Computed values

Calculations on Pt3NiGe2Si2 (Pm) (+2.4% uniaxial strain along [010]) with SevenNet-0 (machine-learned potential) yield an energy relative to the unstrained cell of 0.798 meV/atom and a uniaxial stress, positive in tension of 0.727 GPa. Calculations on BrF3 (Cmc21) with PBE+D3 yield a calculated smallest direct gap of 2.299 eV. With CHGNet 0.3.0 (machine-learned potential), we obtain for Ni3IrGe2Si2 (I4mm) (-1% uniaxial strain along [110]) an energy relative to the unstrained cell of -0.037 meV/atom and a uniaxial stress, positive in tension of 0.129 GPa. With HSE06@PBE, we obtain for wurtzite boron nitride a calculated band gap of 6.62 eV. In the lab, BN (hexagonal, P63/mmc) shows a band gap of 5.9 eV. Calculations on hexagonal close-packed titanium with DFT (r2SCAN) yield a density of states within about 0.2 eV of the Fermi level of 0.900 states/eV per atom and a mean Fermi velocity of 3.170 10⁵ m/s. Calculations on SbAlPAs (R3m, #160) with DFT (PBEsol) yield a density of states within about 0.2 eV of the Fermi level of 0.355 states/eV per atom. Calculations on Mn3Ba2As2O2 (I-4m2, #119) (uniaxial strain ∥ [110]: -3%) with DFT (PBEsol) yield a lattice constant a of 3.966 Å, a lattice constant c of 20.45 Å, a density of 6.413 g/cm³, a mean distance to the nearest neighbour of 2.353 Å, a shortest distance from Ba to its first shell of neighbours of 2.733 Å and a longest distance from Ba to its first shell of neighbours of 2.741 Å. With TPSS, we obtain for C14 Laves phase Fe2Nb (P63/mmc, #194) ((0001) biaxial strain, ε_∥ = -4.5%, ε_⊥ = 0) (remark: doubtful) a net moment of 0.15 μB per atom. Calculations on cubic AgRb2SbCl6 (biaxial ε_∥ = -1.2%, (111) plane) with PET-MAD-S 1.6 (machine-learned potential) yield an energy relative to the unstrained cell of 0.915 meV/atom and a mean in-plane stress, positive in tension of -0.409 GPa. Calculations on Cd2Pt (Fm-3m, #225) with MS2 yield a density of states within about 0.2 eV of the Fermi level of 0.309 states/eV per atom and a mean Fermi velocity of 10.51 10⁵ m/s. Calculations on Ga2Ni2LuC (I4/mmm, #139) with optB88-vdW yield a volume of 15.0 Å³ per atom. With DFT (r2SCAN), we obtain for SnMo2WTe8 (Pm, #6) (at 4 GPa) a density of states within about 0.4 eV of the Fermi level of 0.440 states/eV per atom. With PET-MAD-S 1.6 (machine-learned potential), we obtain for MoSiC2 (R3m, #160) a lowest optical phonon at the zone centre (negative if imaginary) of 175.4 cm⁻¹. With DFT (LDA), we obtain for ZB indium phosphide a volume of 24.8 Å³ per atom. Experiment gives InP (F-43m) a volume of 25.03 Å³/atom (diffraction). With PBE+U, we obtain for CrBa2SO6 (I4/mmm, #139) an energy of formation of -2.21 eV per atom. Calculations on La2O2Se (lanthanum oxyselenide) (P-3m1, #164) (biaxial ε_∥ = -2%, (0001) plane) with DFT (PBE) yield a lowest optical phonon at the zone centre (negative if imaginary) of 99.43 cm⁻¹. Calculations on TiW (Cmmm) (+2% biaxial strain in the (001) plane, other dimensions held) with PET-OMat-S (machine-learned potential) yield a lowest optical phonon at the zone centre (negative if imaginary) of 137.3 cm⁻¹. Calculations on Co5Gd (P6/mmm, #191) (uniaxial strain ∥ [0001]: -4.5%) with WC yield a density of states within about 0.2 eV of the Fermi level of 1.688 states/eV per atom, a spin polarisation near the Fermi level of -75.62 % and a largest spin moment on one atom of 6.777 μB. With MACE-MPA-0 (machine-learned potential), we obtain for AgNbO3 (silver niobate) (P4/mbm, #127) (biaxial ε_∥ = +1%, (001) plane) an energy relative to the unstrained cell of 2.294 meV/atom and a mean in-plane stress, positive in tension of 2.849 GPa. Calculations on rutile titanium dioxide (P42/mnm, #136) (biaxial ε_∥ = +0.5%, (001) plane) with DFT (LDA) yield an energy relative to the unstrained cell of 0.657 meV/atom and a mean in-plane stress, positive in tension of 2.002 GPa. With DFT (r2SCAN), we obtain for ZnMg3O4 (P4/mmm, #123) an elastic constant C33 of 303.9 GPa, an elastic constant C44 of 138.8 GPa, a Poisson's ratio (Hill average) of 0.224, a longitudinal speed of sound in a polycrystal of 8.645 km/s, a transverse speed of sound in a polycrystal of 5.159 km/s and an elastic Debye temperature of 806.1 K. With mBJ, we obtain for Pb2ZrTiO6 (P4/mmm) (remark: doubtful) a mean electron mass of 0.98 electron masses. With DFT (PBEsol), we obtain for NbZr2O6 (I4/mmm) (+3.6% biaxial strain in the (110) plane) a lattice constant a of 3.599 Å, a lattice constant c of 15.54 Å, a density of 6.135 g/cm³, a mean distance to the nearest neighbour of 2.209 Å, a shortest distance from Zr to its first shell of neighbours of 2.225 Å and a longest distance from Zr to its first shell of neighbours of 2.231 Å. Calculations on Sn2GeSiO8 (Pmmm, #47) (uniaxial strain ∥ [100]: -1.6%) with DFT (PBE) yield a hole mass (harmonic mean over directions) of 1.656 m_e, an energy relative to the unstrained cell of 2.863 meV/atom and a uniaxial stress, positive in tension of -5.229 GPa. Calculations on zinc-blende copper(I) chloride (initially cubic ZB) with RPBE yield a bulk modulus of 38 GPa. Experimentally, it has a bulk modulus of 40 GPa (cubic ZnS type, mean cation polyhedral modulus, equals crystal's by symmetry). With DFT (PBE), we obtain for TiSi2O6 (C2/c, #15) a calculated smallest direct gap of 3.418 eV. Calculations on ZrCrCN (Cm, #8) with MACE-MPA-0 (machine-learned potential) yield a volume of 10.3 Å³ per atom. Calculations on 4H-copper (P63/mmc, #194) with DFT (LDA) yield a volume of 10.8 Å³ per atom. As measured, Cu (Fm-3m) has a volume of 11.81 Å³/atom (diffraction). Calculations on a two-dimensional crystal of PbZnCl6 with CHGNet 0.3.0 (machine-learned potential) (remark: without LO-TO splitting) yield a top optical phonon of 243 cm⁻¹. With MACE-MPA-0 (machine-learned potential), we obtain for Ti2ZrHfSi2Ge2 (Pm, #6) (biaxial ε_∥ = -2%, (100) plane) an energy relative to the unstrained cell of 11.05 meV/atom and a mean in-plane stress, positive in tension of -5.412 GPa. Calculations on SnAlCu6 (Pmm2, #25) (uniaxial strain ∥ [001]: +1.5%) with SevenNet-0 (machine-learned potential) yield an energy relative to the unstrained cell of 0.530 meV/atom and a uniaxial stress, positive in tension of 0.855 GPa. With DFT (PBE), we obtain for Pd9PtFeMn (P3m1, #156) a density of 11.61 g/cm³, a mean distance to the nearest neighbour of 2.733 Å, a lattice constant a of 5.543 Å, a lattice constant c of 6.796 Å and a mean distance from the Pd site to its 12 nearest neighbours of 2.772 Å.